First-principles data

When ZrAgSi2 (space group P4/nmm) is calculated with DFT-PBEsol, the bulk modulus is 132 GPa. We ran DFT-r2SCAN on ZrRuFeSi (space group F-43m, No. 216) and found that its bulk modulus is 225 GPa. We ran MACE-MPA-0 (machine-learned potential) on Fe3B (space group I-42m) and found that its bulk modulus is 198 GPa. We ran MACE-MPA-0 (machine-learned potential) on CoNi4Al5 (space group P3m1, No. 156) and found that its bulk modulus is 141 GPa. When CoCu6 (space group R-3, No. 148) is calculated with DFT-PBEsol, the bulk modulus is 173 GPa. When Cu5Fe (space group Cmmm) is calculated with DFT-r2SCAN, the bulk modulus is 159 GPa. When magnesium silicon nitride (MgSiN2) (space group Cm, No. 8) (on the lattice of MgGeN2) is calculated with DFT-r2SCAN, the bulk modulus is 117 GPa. In the lab, unstrained MgSiN2 (Pna21) shows a bulk modulus of 184 GPa (powder). When ZrFe2In (space group P4/mmm, No. 123) is calculated with DFT (LDA), the bulk modulus is 179 GPa. We ran MACE-MPA-0 (machine-learned potential) on Ba2Mg2AgAu3Zn2 (space group C2) and found that its bulk modulus is 43 GPa. When Lu4ZrAg5 (space group P4/mmm, No. 123) is calculated with DFT-r2SCAN, the bulk modulus is 86 GPa. When Mn5Fe (space group Cmmm, No. 65) is calculated with DFT-r2SCAN (remark: doubtful: the run may have ended in a false, metastable or unconverged electronic or spin state), the bulk modulus is 86 GPa. We ran DFT-PBEsol on Ta4IrAg3 (space group Pmmm, No. 47) and found that its bulk modulus is 205 GPa. We ran DFT-r2SCAN on CoFe2Si (space group Fm-3m, No. 225) (remark: doubtful) and found that its bulk modulus is 179 GPa. We ran DFT-PBEsol on Ag2Se3 (space group Fdd2, No. 43) and found that its bulk modulus is 41 GPa. When SnZrBr6 (space group C2/m, No. 12) is calculated with r2SCAN+D3(BJ), the bulk modulus is 18 GPa. When Sr4MgO5 (space group I4/mmm) is calculated with MACE-MPA-0 (machine-learned potential), the bulk modulus is 85 GPa. We ran DFT-PBEsol on ZrFe2Sb (space group P63/mmc) (remark: not the ground state) and found that its bulk modulus is 156 GPa. When Au5NiP (space group P4/mmm) is calculated with DFT-PBEsol, the bulk modulus is 148 GPa. We ran DFT-r2SCAN on In4GeP2Te (space group I-42m, No. 121) and found that its bulk modulus is 54 GPa. We ran DFT-PBEsol on ZnZr4In5 (space group P4/mmm, No. 123) and found that its bulk modulus is 91 GPa. We ran DFT-r2SCAN on platinum monogermanide (PtGe) (space group P63/mmc, No. 194) and found that its bulk modulus is 168 GPa. We ran MACE-MPA-0 (machine-learned potential) on Ti5WMn4 (space group P4/mmm) (at 4 GPa) and found that its bulk modulus is 189 GPa. We ran PET-OMat-S+D3(BJ) (machine-learned potential) on CuAgCdSiSe2Te2 (space group Aem2) and found that its bulk modulus is 54 GPa. We ran DFT-r2SCAN on Al3ScO6 (space group R-3, No. 148) and found that its bulk modulus is 219 GPa. When BaAuZn2Ge (space group I4mm) is calculated with DFT-r2SCAN, the bulk modulus is 65 GPa. We ran DFT-r2SCAN on Pd3Cd (space group Pm-3m, No. 221) and found that its bulk modulus is 154 GPa. We ran DFT-PBEsol on Sr2LiO2I (space group R-3m, No. 166) and found that its bulk modulus is 49 GPa. We ran rev-vdW-DF2 on Li3In (space group I4/mmm, No. 139) and found that its bulk modulus is 25 GPa. We ran PET-MAD-S 1.6 (machine-learned potential) on Ta2Cd (space group Fmmm) and found that its bulk modulus is 146 GPa. We ran SevenNet-0 (machine-learned potential) on AgAu2In (space group Cmc21) (remark: doubtful: it relaxed to a cell whose proportions differ from the given one's by over 8%) and found that its bulk modulus is 78 GPa. When AlZn2SbO6 (space group R3, No. 146) (on the lattice of ScZn2SbO6) is calculated with DFT-PBEsol, the bulk modulus is 130 GPa. We ran PET-OMat-S (machine-learned potential) on Ta2MnRu3 (space group P4/mmm) and found that its bulk modulus is 215 GPa.